First-principles data

* beta-Si3N4: DFT-PBE volume 11 Å^3/atom [expt.: volume = 10.40 Å³/atom (295 K, diffraction)]
* LuFe4B3O10 (space group Cm): DFT (r2SCAN) net magnetization 0.0 μ_B/atom
* TiV2NbSi8 (space group Pmm2, no. 25), +2% biaxial strain in the (001) plane, other dimensions held: DFT-PBEsol electronic density of states near the Fermi level (within about 0.4 eV) 0.567 states/eV per atom
* CuFeOTe (space group P4/nmm): rev-vdW-DF2 electronic density of states near the Fermi level (within about 0.2 eV) 0.901 states/eV per atom, DOS spin polarization near E_F -59.48 %, largest local magnetic moment (spin contribution) 3.076 μ_B
* TaNbW2S8 (space group P-6m2): rev-vdW-DF2 electronic density of states near the Fermi level (within about 0.4 eV) 0.344 states/eV per atom
* ordered In0.4Ga0.4Al0.2P (space group Cm, no. 8), +1% biaxial strain in the (010) plane: DFT-PBEsol directionally averaged hole effective mass (harmonic mean) 0.211 m_e, E(ε) − E(0) 2.078 meV/atom, average in-plane normal stress (+ tensile, − compressive) 1.563 GPa
* InTe, two-dimensional crystal: PBE+D3(BJ)+SOC frequency of the lowest Γ-point optical mode (negative values denote imaginary frequencies) 30.04 cm-1
* TiVSi4 (space group Amm2, no. 38): PET-OMat-S (machine-learned potential) ΔE_f -0.4 eV/atom
* nickeline (NiAs): DFT-PBEsol electronic density of states near the Fermi level (within about 0.2 eV) 0.563 states/eV per atom, avg. Fermi velocity v_F 5.435 10⁵ m/s
* antiperovskite Y3InC: WC calculated band gap 0.0 eV
* TiPt7Si5Ge3 (space group Pm, no. 6): DFT-PBE electronic density of states near the Fermi level (within about 0.4 eV) 0.396 states/eV per atom
* Fe2NF (space group R-3m): DFT-PBEsol net magnetization 0.7 μ_B/atom